Computed values

optB88-vdW run on (010)-oriented MoFeP surface in Pnma, 3.6 Å film (remark: doubtful: it includes the strain energy of another functional's geometry) finished: surface energy = 2.73 J/m²
PBEsol run on (110)-oriented FeCu surface in P4/mmm, 3.5 Å film finished: surface energy = 2.15 J/m²
PBEsol run on C11b WSi2 finished: density of states within about 0.4 eV of the Fermi level = 0.126 states/eV per atom
PET-OMat-S (machine-learned potential) run on hcp In finished: volume = 27.8 Å³ per atom; vs lab value: In (I4/mmm): volume = 26.02 Å³/atom (diffraction)
r2SCAN run on HfN in P63/mmc, neutral O interstitial, under -3% of biaxial strain in the (0001) plane, 36-atom cell finished: density of states within about 0.4 eV of the Fermi level = 0.246 states/eV per atom
PBEsol run on Ba2TiNbO6 in P4/mmm, neutral vacancy on the oxygen sublattice (next to 1 Nb and 1 Ti), 30-atom cell finished: mean outward shift of the defect site's first shell of neighbours = 0.053 Å, largest shift of a host atom = 0.065 Å
PBE run on CsRbCaZnBr6 in F-43m finished: formation energy = -1.65 eV per atom
PBE run on beta-Ga2O3 in C2/m, (100) surface, 6.0 Å film finished: ionization energy = 7.17 eV
B3LYP run on (110)-oriented thortveitite-type Cd2V2O7 surface, 16.6 Å film finished: computed band gap = 4.30 eV
r2SCAN run on Ag2PdO2 in Immm, (010) surface, 4.6 Å film finished: mean distance to the nearest neighbour = 2.143 Å, distance between the film's outermost nuclei = 2.539 Å, shortest distance between two atoms = 2.039 Å
r2SCAN run on TaVN in P4/nmm, neutral native nitrogen interstitial, 24-atom cell, from the pure elements finished: formation energy = -0.98 eV
r2SCAN run on Ag2ZnSiS4 in Pc finished: formation energy = -0.62 eV per atom
r2SCAN run on (010)-oriented HfTiSi2 surface in P21/m, 3.7 Å film finished: surface energy = 2.00 J/m²
PET-OMat-S (machine-learned potential) run on Sn3Si5 in P-43m finished: shear modulus (Hill average) = 38.02 GPa, Young's modulus (Hill average) = 94.32 GPa, highest zone-centre vibration of the computed cell = 410.6 cm⁻¹, energy of mixing from Si and Sn in the Fd-3m structure = 148.5 meV/atom, Poisson's ratio (Hill average) = 0.240, Vickers hardness (empirical estimate) = 5.740 GPa
PBE run on GeSi2C2Sn in I-4m2, As substituting for Sn, 1 in 5 finished: substitution energy = 0.83 eV
PBEsol run on (100)-oriented La2Bi surface in I4/mmm, 4.6 Å film finished: computed band gap = 0.00 eV
LDA run on Fe2CoPd in P4/mmm finished: density of states within about 0.2 eV of the Fermi level = 0.833 states/eV per atom, mean Fermi velocity = 2.950 10⁵ m/s, spin polarisation near the Fermi level = -60.26 %, largest spin moment on one atom = 2.738 μB
MACE-MPA-0 (machine-learned potential) run on Na2BiSbO4 in C2 finished: volume = 16.1 Å³ per atom
revPBE run on TaMo3S8, 2D sheet (remark: doubtful) finished: density of states within about 0.4 eV of the Fermi level = 0.307 states/eV per atom
PET-MAD-S 1.6+D3(BJ) (machine-learned potential) run on CaMgF4 in I41md finished: energy of mixing from MgF2 and CaF2 in the P42/mnm structure = 37.92 meV/atom
PBE run on Be2Al3GaO8 in Pm finished: lattice constant a = 7.629 Å, lattice constant b = 2.976 Å, lattice constant c = 7.641 Å
PBE+D3(BJ) run on 2H β-GaSe, neutral vacancy on the gallium sublattice, 32-atom cell finished: computed widest gap near the Fermi level = 0.595 eV, computed gap between filled and empty levels = 0.000 eV; vs lab value: undoped GaSe (P63/mmc): band gap = 2.01 eV (295 K, photoluminescence peak)
LDA run on SnSiGe2 in R3m, (11-20) surface, 4.2 Å film, hydrogen-capped finished: electron affinity = 3.07 eV
LDA run on Al4B4P5N3 in Imm2 finished: density of states within about 0.4 eV of the Fermi level = 0.111 states/eV per atom